Formula	Symmetry	Case	Theory	Remark	Result	measured
Cs2LiAsI6	P4/mmm, no. 123	under biaxial strain of +2% in the (001) plane	PBE	-	volume per atom 44 Å^3/atom	-
indium(III) nitride	-	under uniaxial strain of +1.5% in the [1-100] direction	PET-OMat-S (machine-learned potential)	-	strain energy per atom 1.673 meV per atom; uniaxial stress σ (positive in tension) 2.230 GPa	-
Ge6Si5C	P3m1, no. 156	-	PBEsol	-	density of states N(E) averaged over approximately EF ± 0.4 eV 0.093 states/eV per atom	-
Pb4SSe3	Pmm2, no. 25	-	LDA	doubtful: the gap is so narrow that the bands may be inverted	mh* (harmonic average over directions) 0.104 m_e	-
NiAg	Pm-3m, no. 221	-	SevenNet-0 (machine-learned potential)	-	relative energy E_rel (reference: P4/mmm structure) 50.86 meV per atom	-
B5P2As2Sb	Imm2	-	SCAN	-	volume per atom 14 Å^3/atom	-
silver fluoroborate	Cmcm, no. 63	-	RPBE	doubtful	mh* (harmonic average over directions) 4.912 m_e	-
cubic perovskite BZO	-	relaxed from R3m	BLYP	doubtful: it includes the strain energy of another functional's geometry	relative energy E_rel (reference: P63/mmc structure) -50.33 meV per atom	-
Nb3Sb	Pm-3n, no. 223	-	LDA	without LO-TO splitting	highest phonon wavenumber at q = 0 (without LO–TO splitting) 249 cm⁻¹	highest zone-centre phonon 257 cm⁻¹ (single crystal, 283 K, Raman scattering)
LiBiO3	R-3	on the lattice of LiNbO3	HSE06@PBE	-	theoretical smallest valence-to-conduction band gap at the same k-point 3.017 eV	unstrained LiBiO3 (Pccn): optical gap 1.7 eV (diffuse reflectance)
TiBiFe2O6	R3, no. 146	under biaxial strain of +3% in the (0001) plane	SevenNet-l3i5 (machine-learned potential)	-	volume per atom 13 Å^3/atom	-
SiC	P3m1	at 4.5 GPa	HSE06@PBE	-	theoretical smallest valence-to-conduction band gap at the same k-point 3.925 eV	SiC (cubic, F-43m) at ambient pressure: smallest direct gap 6.0 eV (300 K)
Cu6S2HCl	C2, no. 5	-	PET-OMat-S (machine-learned potential)	-	formation energy -0.1 eV/atom	-
tin antimonide	P6/mmm, no. 191	-	r2SCAN	-	volume per atom 28 Å^3/atom	SnSb (Fm-3m): volume 28.79 Å³/atom (diffraction)
MgZnO2	P3m1, no. 156	-	PBE+D3(BJ)	-	formation energy -2.1 eV/atom	-
BiSbTe3	C2, no. 5	-	WC	-	volume per atom 32 Å^3/atom	-